Simulation summary

crystal; space group; system; functional; remark; net magnetic moment μ [μB/atom]; measured
MnMgSeTe; Pm; under uniaxial strain of +2% in the [001] direction; DFT-HSE06; -; 0.00; -
VNi2Mn3O8; C2/m; -; DFT-r2SCAN; -; 0.00; -
Mn3Pt; Pm-3m; -; LAK; not the ground state; 3.11; -
SbVAs2Br2; P-6m2; -; DFT-PBE; -; 0.14; -
spinel TiFe2O4; Fd-3m; -; WC; -; 1.14; saturation moment per atom 0.0514 μB (spinel)
pyrophanite (MnTiO3); R-3; -; RPBE; -; 0.00; -
CoCuAl; P3m1; -; LDA (VWN); -; 0.26; -
FeCoNi2; Pmm2; -3% biaxial strain in the (001) plane, other dimensions held; DFT-PBEsol; -; 1.35; -
CrZr2B2; P4/mbm; FM ordering; SCAN; -; 0.35; -
VTi2HfS8; Pmmm; -; DFT-PBE; -; 0.08; -
Hf2TiMoSi2; P21/m; +2.4% biaxial strain in the (010) plane; DFT (LDA); -; 0.00; -
InCuFeCr; P4mm; P = 8 GPa; DFT-PBE; not the ground state; 1.15; -
Co4N; Pm-3m; +1.12% shear strain between [001] and [110]; DFT-PBEsol; -; 1.26; -
Fe2Sr2GeO7; P2_1; -; PBE+U; -; 0.00; -
Cr3Nb2Hf3N8; Pm; -; DFT-PBE; -; 0.42; -
CoNi3Pt8; Pm-3m; -; DFT-PBE; -; 0.70; -
orthorhombic FeLaO3; Pnma; -; DFT-PBE; not the ground state; 0.66; saturation moment per atom 0.0088 μB (orthorhombic perovskite, single crystal, in a saturating field, weak ferromagnetic moment of canted antiferromagnet, bulk)
Hf2ZnMnO6; R3; -; DFT-PBE; -; 0.50; -
VIr3O8; Cmmm; -; DFT-PBE; -; 0.05; -
SbFeCTe; Pmn2_1; -; DFT-PBEsol; -; 0.00; -
Li2MnCl4; Cmmm; on the lattice of Li2CoCl4; DFT-PBEsol; -; 0.71; -
Heusler Co2MnSi; Fm-3m; P = 7.5 GPa; WC; -; 1.25; Co2MnSi (Fm-3m) at ambient pressure: saturation moment per atom 1.27 μB (ground state)
V5TiBa6O18; P1; -; PBE+U; -; 0.17; -
VNiLu2O6; P2_1/c; -; DFT-r2SCAN; -; 0.30; -
Cr5Te8; P-3m1; at 0.5 GPa; DFT (LDA); -; 1.06; CrTe1.6 (alloy, C2/m) at ambient pressure: saturation moment per atom 0.9231 μB (saturation magnetization)
VTi2WO8; C2/m; ε_biax = +1% in the (010) plane; DFT-PBE; -; 0.23; -
CrCoS2Br2; -; 2D sheet, under an in-plane biaxial strain of +1%; DFT-PBE; -; 0.50; -
NbTaV2O8; C2/m; -; DFT-PBEsol; -; 0.32; -
MnCoPdNi; Pmm2; +1.5% biaxial strain in the (100) plane; DFT-PBEsol; -; 1.56; -
Cu2SiO4; I4_1/amd; -; DFT-PBE; -; 0.28; -
rutile MnF2; P42/mnm; +3.6% biaxial strain in the (001) plane; DFT-PBEsol; not the ground state; 1.67; -
PtCoFe2; P4mm; -; RPBE; -; 1.90; -